Calculated properties

crystal	symmetry	system	theory	remark	result	measured
C<sub>6</sub>H<sub>14</sub>N<sub>8</sub>NiO<sub>2</sub>	P2<sub>1</sub>/c, monoclinic	at 4 GPa	mTASK	doubtful	m<sub>h</sub>* (harmonic average over directions) 3.970 m_e	-
intermetallic MoIr<sub>2</sub>Co	Cmcm, orthorhombic	-0.75% biaxial strain in the (001) plane	SG4	-	density of states N(E) averaged over approximately E<sub>F</sub> ± 0.2 eV 0.843 states/eV per atom; strain energy 3.355 meV atom⁻¹; average in-plane normal stress (+ tensile, − compressive) -5.298 GPa	-
Rb<sub>2</sub>SiAsP	Ima2, orthorhombic	-	HSE06 hybrid DFT	-	calculated minimum vertical band gap 2.329 eV; m<sub>h</sub>* (harmonic average over directions) 0.838 m_e	-
HfOI<sub>2</sub>	R3m, rhombohedral	-	HSE06+D3	-	onset energy of strong light absorption (abs. coeff. 10/μm) 3.535 eV; R(589 nm) 22.36 %; n(589 nm) 2.786; k (589 nm) 0.140; n(193 nm) 2.228; k (193 nm) 1.405	-
Ni2AgS4	P2/m	-	r2SCAN meta-GGA	-	cell volume per atom 17.1 Å3/atom	-
nickel cobalt hafnium oxide (NiCo<sub>2</sub>HfO<sub>6</sub>)	R3, rhombohedral	-	AM05	-	net magnetic moment μ 0.20 μ_B/atom	-
zirconium indium nitride (Zr<sub>5</sub>In<sub>2</sub>N<sub>3</sub>)	R-3m, rhombohedral	-	PET-OMat-S (machine-learned potential)	-	compression modulus 136 GPa	-
CrMn2AuN	P4/mmm	-	PBEsol+SOC	-	density of states N(E) averaged over approximately E<sub>F</sub> ± 0.2 eV 1.010 states/eV per atom; max. atomic spin moment m<sub>s</sub> 3.029 μ_B; largest absolute orbital contribution to an atom's magnetic moment 0.038 μ_B	-
strontium lead telluride (SrPb<sub>5</sub>Te<sub>6</sub>)	C2/m, monoclinic	+3% biaxial strain in the (001) plane	revPBE0	-	calculated minimum vertical band gap 2.197 eV	-
Mn3Sn2	Pnma	-0.75% biaxial strain in the (001) plane	HSE06 hybrid DFT	doubtful	strain energy 0.921 meV atom⁻¹; average in-plane normal stress (+ tensile, − compressive) -0.882 GPa	-
strontium gold sulfide (SrAu<sub>2</sub>S<sub>2</sub>)	P-3m1, trigonal	-	MS0	-	cell volume per atom 23.6 Å3/atom	-
silver yttrium fluoride (AgYF<sub>4</sub>)	P4/mmm, tetragonal	-	DFT (PBEsol)	-	k (193 nm) 0.266	-
barium scandium tantalum oxide (Ba<sub>2</sub>ScTaO<sub>6</sub>)	P4/mmm, tetragonal	-1.5% uniaxial strain along [001]	PBE0	-	calculated minimum vertical band gap 3.213 eV	unstrained Ba2ScTaO6 (Fm-3m): band gap = 4.66 eV (powder, diffuse reflectance)
B2 CdAg	-	+2.25% biaxial strain in the (001) plane, other dimensions held	DFT (PBEsol)	-	density of states N(E) averaged over approximately E<sub>F</sub> ± 0.2 eV 0.262 states/eV per atom; Fermi velocity averaged over the Fermi surface 15.00 10⁵ m/s; strain energy 10.34 meV atom⁻¹; average in-plane normal stress (+ tensile, − compressive) 3.977 GPa	-
C7H5As	Pc	-	HSE06+D3	-	b 5.731 Å; lattice parameter c 14.44 Å; mass density 1.625 g/cm³; average nearest-neighbour interatomic distance 1.172 Å; β (conventional cell) 96.84 °	-
MgC2	P42/mnm	+0.8% biaxial strain in the (001) plane	r2SCAN meta-GGA	-	median optical excitation energy 7.110 eV; strain energy 1.088 meV atom⁻¹; average in-plane normal stress (+ tensile, − compressive) 1.753 GPa	-
rubidium tantalum niobium oxide (Rb<sub>2</sub>TaNbO<sub>6</sub>)	Imm2, orthorhombic	on the lattice of K2TaNbO6	r2SCAN meta-GGA	-	electron band mass 0.47 m_e	-
intermetallic Y<sub>3</sub>Ru<sub>2</sub>Pb	P4/mmm, tetragonal	-	PET-OMat-S (machine-learned potential)	-	cell volume per atom 22.8 Å3/atom	-
manganese germanide (MnGe<sub>2</sub>)	P4/mmm, tetragonal	spins alternating (110) planes	r2SCAN meta-GGA	-	density of states N(E) averaged over approximately E<sub>F</sub> ± 0.4 eV 0.545 states/eV per atom; max. atomic spin moment m<sub>s</sub> 2.854 μ_B; energy difference ΔE with respect to the ferromagnetically initialised state -50.70 meV per Mn atom	-
La4CuAg5	Amm2	-	r2SCAN meta-GGA	-	E<sub>f</sub> -0.25 eV/atom	-
C10H8Br2F2Sb2Pt	P-1	-1% biaxial strain in the (100) plane	HSE06+D3	-	unit-cell edge length a 4.020 Å; b 8.740 Å; lattice parameter c 9.952 Å; mass density 3.663 g/cm³; average nearest-neighbour interatomic distance 1.355 Å; shortest bond length from C to its first coordination sphere 1.080 Å	-
beryllium copper tin arsenide (BeCuSn<sub>2</sub>As<sub>4</sub>)	I-4, tetragonal	-	PET-MAD-S 1.6 (machine-learned potential)	without LO-TO splitting	highest Γ-point phonon frequency 495 1/cm	-
Ni<sub>2</sub>Pd<sub>3</sub>GeSi<sub>4</sub>	Amm2, orthorhombic	-	DFT (PBEsol)	-	cell volume per atom 14.1 Å3/atom	-
cubic zirconia	Fm-3m, cubic	-	SCAN+rVV10	-	calculated VBM–CBM gap 3.87 eV	band gap = 5.8 eV (cubic fluorite, indirect)